Computed values

formula; space group; case; method; remark; result; lab value
NaBi3O4I2; Amm2; -; HSE06; -; calculated E_gap 2.67 eV; -
Zr3CoSi3; C2/m; -; r2SCAN; -; E_form -0.92 eV per atom; -
MgHg3S4; P-43m; -; HSE06; -; calculated E_gap 1.34 eV; -
2H-InSe; P63/mmc; -; HSE06+D3; -; "calculated minimum vertical gap between the valence and conduction bands 1.21 eV; calculated band gap in the presence of spin-orbit coupling 1.18 eV; theoretical density 5.69 g/cc; E_hull (compound itself excluded from the hull) 9 meV/atom"; band gap = 1.34 eV (as the energy of the lowest free exciton, at 17 K, by optical absorption, on a single crystal), band gap = 1.27 eV (300 K, optical absorption), density = 5.55 g/cm³ (hexagonal)
zircon-type HoVO4; -; -; HSE06; 4f levels left out; "calculated minimum vertical gap between the valence and conduction bands 4.48 eV; calculated band gap in the presence of spin-orbit coupling 4.47 eV"; band gap = 3.79 eV (optical absorption)
(20-1) Hf3NiGe3 surface; C2/m; spin-paired calculation; PBEsol; -; surface energy 1.70 J/m²; -
MgZn4Se5; P3m1; (10-11) surface; r2SCAN; -; surface energy 0.49 J/m²; -
Ag2InGaTe2Se2; C2; F_{i} center; the study of a defect (r2SCAN+rVV10, against HSE06's band edges); -; "ΔHf of the defect at EF = E_VBM + Eg/2 in its most favorable growth limit 0.90 eV; interstitial formation energy at mid-gap (elemental reference) -2.62 eV"; -
(21-30) Ta3V7Si6 surface; P-62m; -; r2SCAN; -; surface energy 2.69 J/m²; -
Cs3Sr2H7; I4/mmm; -; r2SCAN, of the electrons alone, at long wavelengths; -; "index of refraction 1.719; Δn 0.002"; -
ZrCuP2; P4/nmm; -; r2SCAN; -; E_form -0.85 eV per atom; -
(10-17) Sc2GeSe surface; R-3m; -; r2SCAN; -; surface energy 0.92 J/m²; -
(001) BaRu2Sb2 surface; I4/mmm; -; RPBE; -; DFT-RPBE adsorption energy E_ads of O 0.28 eV; -
AlHf4N3; P63/mmc; neutral N vacancy, N-rich; r2SCAN; -; E_f 3.59 eV; -
TbCuW2O8; P-1; Zn_{i} center; r2SCAN, against HSE06's band edges; 4f levels left out; ionization energy of the deepest defect level, measured from the nearer band edge 0.97 eV; -
ThCo2Ni3; Cmmm; -; r2SCAN; -; E_form -0.24 eV per atom; -
ErNiGa2; Cmcm; -; r2SCAN; 4f moments left out; net magnetic moment μ 0.00 μB per atom; -
Ca3Ni4Si4N3; I4/mmm; -; r2SCAN; -; net magnetic moment μ 0.00 μB per atom; -
LaIr2; Fd-3m; (211) surface; r2SCAN; -; surface energy 1.80 J/m²; -
SrAgBi; P63/mmc; (10-11) surface; r2SCAN+rVV10; -; surface energy 0.69 J/m²; -
(231) HfRuSi surface; Ima2; -; the study of adsorption in HSE06 (starting from r2SCAN's structures); -; ΔE_H* (HSE06) -1.253 eV; -
Tl2HfO3; P21/m; Fe_{i} center; the study of a defect in HSE06 (with r2SCAN+rVV10's lattice and size correction); -; HSE06 trap depth of the deepest defect level, relative to the nearest band edge 0.72 eV; -
Ca7Ge3N2; I4/mmm; neutral V_{N} center, μ_N at the N-rich limit; r2SCAN; -; E_f 1.07 eV; -
Ba7YAl16O32; P1; -; r2SCAN0; -; E_form -3.35 eV per atom; -